DFT results

* Ca2MgGa7 (P-4m2): r2SCAN volume per atom 20.2 Å³/atom
* hexagonal ordered Sc5Sb1.5As1.5 (#189): r2SCAN volume per atom 21.2 Å³/atom
* monoclinic Mn2Au3 (#12): r2SCAN volume per atom 16.5 Å³/atom
* RbLa9Ir4O24 (I4/m): r2SCAN volume per atom 14.1 Å³/atom; vs measured: volume = 14.04 Å³/atom (diffraction)
* MoPt2-type VPt2 (Immm): r2SCAN volume per atom 14.6 Å³/atom; vs measured: volume = 14.39 Å³/atom (diffraction)
* LuNpO4 (P4/mmm): r2SCAN+U volume per atom 12.2 Å³/atom
* tetragonal CrFeNi2 (#119): r2SCAN volume per atom 11.4 Å³/atom
* tetragonal Ca2IrPd3Ge4 (#115): r2SCAN volume per atom 18.4 Å³/atom
* monoclinic RbK2PuF6 (#14): r2SCAN volume per atom 20.5 Å³/atom
* monoclinic Ag2CuAlF6 (#12): r2SCAN volume per atom 13.1 Å³/atom
* K2Ni3PdF12 (R-3m): r2SCAN+U volume per atom 15.0 Å³/atom
* monoclinic NbS (#8): r2SCAN volume per atom 16.7 Å³/atom; vs measured: NbS (P-6m2): volume = 15.55 Å³/atom (diffraction)
* K3CeAc2O6 (C2/m): r2SCAN+U volume per atom 19.4 Å³/atom
* orthorhombic Pt5Ga3 (#55): r2SCAN volume per atom 14.9 Å³/atom; vs measured: Pt5Ga3 (Cmmm): volume = 14.74 Å³/atom (diffraction)
* monoclinic Li3Mn2Br8 (#12): r2SCAN+U+rVV10 volume per atom 26.3 Å³/atom
* monoclinic Tl2NpI4Br2 (#12): r2SCAN+U volume per atom 41.7 Å³/atom
* trigonal LiAgOsBr6 (#163): r2SCAN+rVV10 volume per atom 25.3 Å³/atom
* monoclinic Ca4Pd4Sn3 (#15): r2SCAN volume per atom 23.2 Å³/atom
* tetragonal Sc2AsO2 (#139): r2SCAN volume per atom 15.2 Å³/atom
* orthorhombic SrLaCuSe2S (#63): r2SCAN+rVV10 volume per atom 24.8 Å³/atom
* Fe6Ga5 (C2/m): r2SCAN volume per atom 13.1 Å³/atom
* tetragonal KTl(HF2)2 (#97): r2SCAN volume per atom 14.4 Å³/atom
* cubic Th(BH4)3 (#226): r2SCAN volume per atom 11.8 Å³/atom
* Y6NiZn5 (Cmmm): r2SCAN volume per atom 22.0 Å³/atom
* hexagonal CaPd4Al6 (#187): r2SCAN volume per atom 16.8 Å³/atom
* C13H9CdN5S5 (P-1): r2SCAN+rVV10 volume per atom 13.6 Å³/atom
* monoclinic Na3Mn2TiSe6 (#12): r2SCAN volume per atom 21.6 Å³/atom
* FePt8Ga2 (C2/m): r2SCAN volume per atom 14.9 Å³/atom
* Ba5PtN (C2/c): r2SCAN volume per atom 50.8 Å³/atom
* hexagonal AlB2 (#191): r2SCAN volume per atom 8.4 Å³/atom
* trigonal Rb3Na2HgF9 (#164): r2SCAN volume per atom 16.8 Å³/atom
* orthorhombic V4W3Al (#47): r2SCAN volume per atom 14.4 Å³/atom